Calculated properties

| compound | symmetry | system | theory | remark | result | measured |
|---|---|---|---|---|---|---|
| antiperovskite Ti3InC | Pm-3m | - | DFT-PBEsol | without LO-TO splitting | ω_max(Γ) 662 cm-1 | - |
| mixed-valence perovskite CsAuBr3 | - | - | DFT-PBEsol | - | hole effective mass (harmonic mean over directions) 0.137 m0; GH 6.96 GPa; E_VRH 18.35 GPa; C11 31.76 GPa; C12 20.54 GPa; C13 4.43 GPa | - |
| Hf2Pd | I4/mmm | - | DFT-PBE | - | formation energy per atom -0.52 eV/atom | - |
| rhombohedral germanium monotelluride | - | (11-20)-plane biaxial strain: +1% | RPBE | - | calculated band gap 0.55 eV | unstrained GeTe (R3m): optical gap = 0.8 eV (crystalline, approximate absorption edge, probably Burstein-shifted above the true gap) |
| ordered Sc0.5In0.5N | P4/nmm | - | MACE-MPA-0 (machine-learned potential) | - | C44 116.0 GPa; isotropic Poisson ratio (VRH) 0.243; longitudinal acoustic velocity (polycrystalline average) 6.892 km/s; shear sound speed (polycrystalline) 4.015 km/s; Debye characteristic temperature from elastic data 574.7 K | - |
| RuO2 | P42/mnm | +3% biaxial strain in the (001) plane, other dimensions held | PW91 | - | DOS within ~0.2 eV of EF 0.641 states/eV per atom | - |
| NaBiTe2 | R-3m | - | DFT (LDA) | - | formation energy per atom -0.52 eV/atom | - |
| L12 lanthanum tristannide | Pm-3m | - | DFT-PBE | - | formation energy per atom -0.57 eV/atom | formation enthalpy = -60.6 kcal/mol (AuCu3 type) |
| ceria (CeO2) | Fm-3m | +2.25% biaxial strain in the (001) plane, other dimensions held | DFT-PBEsol | doubtful | electron band mass 3.43 m0 | - |
| cubic indium(III) nitride | - | - | DFT-PBE | - | volume per atom 16.0 Å3/atom | InN (P63mc): volume = 15.39 Å³/atom (diffraction) |
| B2 nickel monoaluminide | - | - | DFT-PBE | - | DOS within ~0.2 eV of EF 0.420 states/eV per atom; avg. Fermi velocity vF 6.999 10⁵ m/s | - |
| GaAlP2 | P3m1 | - | LDA (VWN) | - | hole effective mass (harmonic mean over directions) 0.311 m0 | - |
| Lu2VAsO8 | I-4m2 | - | DFT-PBEsol | - | shear sound speed (polycrystalline) 2.994 km/s; Debye characteristic temperature from elastic data 428.1 K; hole effective mass (harmonic mean over directions) 5.658 m0 | - |
| cubic CsO4Cl | F-43m | - | DFT-PBE | - | calculated band gap 5.32 eV | - |
| AuAg2In | P-3m1 | - | DFT-PBEsol | - | bulk modulus B0 104 GPa | - |
| rock salt magnesium sulphide | - | -3% strain applied along the [110] axis | DFT-r2SCAN | - | calculated smallest valence-to-conduction band gap at the same k-point 4.622 eV | - |
| antimony thiophosphate | I-4 | - | HSE06@PBE | - | calculated smallest valence-to-conduction band gap at the same k-point 1.454 eV | - |
| rock salt sodium fluoride | Fm-3m | - | DFT-PBEsol | - | cell parameter a 4.628 Å; mass density 2.813 g/cm3; mean nearest-neighbour (NN) spacing 2.314 Å | a = 4.634 Å (powder, X-ray diffraction), density = 2.804 g/cm³ (cubic, single crystal, 300 K) |
| antifluorite Rb2S | Fm-3m | - | DFT-r2SCAN | - | volume per atom 38.9 Å3/atom | volume = 37.31 Å³/atom (diffraction) |
| otavite (cadmium carbonate) | - | - | PET-OMAD-S (machine-learned potential) | - | bulk modulus B0 100 GPa | bulk modulus = 98 GPa (powder, 295 K, X-ray P-V data to 7.3 GPa) |
| lanthanum monoselenide | Fm-3m | at the lattice parameters of LaS | DFT-PBEsol | - | mean nearest-neighbour (NN) spacing 2.903 Å; mean Se-site bond distance (CN = 6) 2.903 Å | - |
| Sr3MgO4 | Pm-3m | - | PET-OMAD-S+D3(BJ) (machine-learned potential) | - | volume per atom 15.0 Å3/atom | - |
| hcp Mg | P63/mmc | - | DFT-PBE | - | ρλ figure of merit for c-axis transport 8.668 10⁻¹⁶ Ω m² | - |
| 3C-silicon carbide | F-43m | (110)-plane biaxial strain: +3% | GW (G0W0 from PBEsol) | - | calculated band gap 1.97 eV | unstrained SiC (3C, F-43m): band gap = 2.42 eV (indirect, cryogenic temperature) |